Crystal & Space group & Case & observed & Functional & Remark & Volume [Å³ per atom] \\
\hline
BeCd3Zn3Se7 & R3m & - & - & PBEsol & - & 23.9 \\
trigonal Ge2Si & P-3m1 & - & - & LDA & - & 21.6 \\
hexagonal vanadium tungsten nitride VW4N5 & P-6m2 & -0.75% equibiaxial strain in (0001) & - & PBE & - & 10.0 \\
cubic calcium zirconium ruthenium oxide Ca2ZrRuO6 & Fm-3m & - & - & SevenNet-0 (machine-learned potential) & - & 13.2 \\
trigonal Ge7Sn & P3m1 & - & - & PBE & - & 25.5 \\
orthorhombic SnPbZrRuO6 & Imm2 & - & - & PBEsol & - & 13.2 \\
orthorhombic tantalum titanium silicide Ta3TiSi8 & C222 & - & - & WC & - & 14.3 \\
cubic KLaSnNbO6 & F-43m & at 2.5 GPa & - & PBEsol & - & 12.9 \\
rhombohedral AuAlNI & R3m & - & - & LDA & doubtful: it relaxed to a cell whose proportions differ from the given one's by over 8% & 18.7 \\
monoclinic Lu-Mo-Fe-Ni compound LuMo3Fe5Ni4 & Cm & - & - & PBE & - & 13.2 \\
hexagonal ZrN (zirconium mononitride) & P6_3/mmc & under uniaxial strain of -1% in the [0001] direction & unstrained ZrN (Fm-3m): volume = 11.99 Å³/atom (diffraction) & PBEsol & - & 12.2 \\
rhombohedral ZrVSiN & R3m & - & - & LDA & - & 12.9 \\